DFT results

Formula	Space group	Theory	Volume per atom [A^3/atom]	experiment
monoclinic Mg3SSe2	Cc	r²SCAN+rVV10	24.8	-
cubic NbRhSb	F-43m	r2SCAN	19.8	-
hexagonal IrMn	P-6m2	r2SCAN	13.9	IrMn (P4/mmm): volume = 13.53 Å³/atom (diffraction)
C13H9N5Cl2	P-1	r²SCAN+D4	11.0	-